Calculated properties

With optPBE-vdW, we obtain for L10 FeNi a magnetization M of 1.62 μB per atom. Experiment gives Fe0.5Ni0.5 (alloy, Fm-3m) a saturation moment per atom of 1.69 μB (experimental value quoted from Swartzendruber et al.).
Calculations on Pb₃CdS₃Se (space group R3m) with sX-LDA yield a calculated direct band gap of 1.553 eV.
With r²SCAN, we obtain for GaMg₂Si (space group C2) a volume of 19.2 Å^3/atom.
Calculations on CdCaAsCl (space group R3̄m) with r²SCAN+D3(BJ) yield a volume of 24.5 Å^3/atom.
With rVV10, we obtain for SnSc₂S₄ (space group R3̄m) a volume of 25.1 Å^3/atom.
With PBEsol, we obtain for Mg₃Se₂Te (space group Imm2) a harmonic average of the effective mass of holes over crystal directions of 0.726 m0, a polycrystalline shear modulus in the Voigt-Reuss-Hill approximation of 13.81 GPa, a Hill-averaged Young's modulus of 37.46 GPa, a VRH Poisson's ratio of 0.356 and a longitudinal sound speed in the polycrystalline material of 4.199 km/s.
Calculations on HgMg₃Se₂Te₂ (space group R3m) with HSE06 yield an E_form of -1.00 eV atom⁻¹.
Calculations on Pd7Pb (space group I4/mmm) with HSE06 yield an average DOS within approximately ±0.2 eV of the Fermi level of 0.667 states/eV per atom.
Calculations on Ti₄Si₃C (space group Pm3̄m) with HSE06 yield a volume of 14.7 Å^3/atom.
Calculations on InS (space group Pnnm) (biaxially strained by +1.6% in the (001) plane, cell otherwise fixed) with TASK (remark: doubtful: the result may owe much to the strain of another method's geometry) yield a calculated VBM–CBM gap of 2.34 eV. Measurements on unstrained InS (orthorhombic, Pnnm) find a band gap of 2.07 eV (4.2 K).
With PBEsol, we obtain for Al₂MgO₄ spinel (uniaxial strain ∥ [111]: +1.2%) a strain energy of 1.450 meV atom⁻¹ and a uniaxial stress (tension positive) of 4.076 GPa.
With PET-OMAD-S (machine-learned potential), we obtain for InAuSc (space group F4̄3m) a volume of 22.4 Å^3/atom.
Calculations on La₂Na₂SSe₃ (space group P3m1) with PBEsol yield an electron effective mass m* of 0.63 m0.
Calculations on AlIn₃PAs₃ (space group R3m) (uniaxial strain ∥ [11̄00]: +1.5%) with MACE-MPA-0 (machine-learned potential) yield a lowest Γ-point phonon frequency excluding acoustic modes (imaginary reported as negative) of 37.19 cm-1.
Calculations on TiZrHfTeS₅ (space group P1) with HSEsol+SOC (remark: doubtful) yield an electron effective mass m* of 0.60 m0.
With HSE06, we obtain for MgCd3Te4 (space group P-4m2) (on the lattice of MgZn3Te4) a calculated VBM–CBM gap of 2.39 eV.